First-principles data

Calculations on defect chalcopyrite Ga2CdS4 with LAK yield a lattice parameter along the a axis of 5.669 angstrom and a length of lattice vector c of 10.318 angstrom. When it is measured, a = 5.577, c = 10.08 Å (thiogallate).

With MS2, we obtain for body-centered cubic Ag3PO4 a lattice parameter along the a axis of 6.007 angstrom. Experimentally, it has a = 6 Å (cubic, H2_1 type).

With RPBE, we obtain for orthorhombic KH3Se2O6 (Pbcn, orthorhombic) a lattice parameter along the a axis of 17.577 angstrom, a cell parameter along the b axis of 6.917 angstrom and a length of lattice vector c of 6.907 angstrom.

Calculations on orthorhombic Ni3B2O6 (Pnnm, orthorhombic) with revPBE+D3 (remark: D3 may have made this false) yield a lattice parameter along the a axis of 4.474 angstrom, a cell parameter along the b axis of 5.433 angstrom and a length of lattice vector c of 8.305 angstrom. Experimentally, it has a = 4.459, b = 5.396, c = 8.297 Å (diffraction, on the paper's own axes).

Calculations on cubic Heusler GaMnNi2 with RPBE yield a lattice parameter along the a axis of 5.867 angstrom. As measured, it has a = 5.822 Å (L2_1, single crystal).

With HSE06+D3, we obtain for B20 CoSi a lattice parameter along the a axis of 4.383 angstrom. Experimentally, CoSi (P213) has a = 4.447 Å (FeSi type (B20), X-ray diffraction).

Calculations on monoclinic NaSbS2 (C2/c) with LAK yield a lattice parameter along the a axis of 5.940 angstrom, a cell parameter along the b axis of 5.940 angstrom, a length of lattice vector c of 6.936 angstrom, an interaxial angle alpha of 113.81 degrees, a unit cell parameter beta of 113.88 degrees and a unit-cell parameter γ of 90.72 degrees. Measurements on it find a = 8.232, b = 8.252, c = 6.836 Å (on the paper's own axes).

Calculations on α-Fe2O3 (R-3c, rhombohedral) with LDA yield a lattice parameter along the a axis of 4.648 angstrom and a length of lattice vector c of 13.077 angstrom. Experimentally, it has a = 5.038, c = 13.77 Å (alpha-Fe2O3 hematite (corundum type)).

Calculations on monoclinic EuKSiS4 (P21, monoclinic) with AM05 yield a lattice parameter along the a axis of 6.521 angstrom, a cell parameter along the b axis of 6.591 angstrom, a length of lattice vector c of 8.741 angstrom and a unit cell parameter beta of 107.33 degrees.

Calculations on dimorphite (As4S3) (Pnma) with revPBE+D3 yield a lattice parameter along the a axis of 8.663 angstrom, a cell parameter along the b axis of 7.525 angstrom and a length of lattice vector c of 9.850 angstrom. In the lab, it shows a = 9.12, b = 7.99, c = 10.1 Å (diffraction, on the paper's own axes).

Calculations on fluorite-type SrCl2 (Fm-3m, cubic) with optB88-vdW yield a lattice parameter along the a axis of 6.969 angstrom. In the lab, it shows a = 6.98 Å (C1 (fluorite or antifluorite type)).

Calculations on NiTa2O6 (P42/mnm) with LDA yield a lattice parameter along the a axis of 4.678 angstrom and a length of lattice vector c of 8.921 angstrom. Experimentally, it has a = 4.7, c = 9.1 Å (trirutile).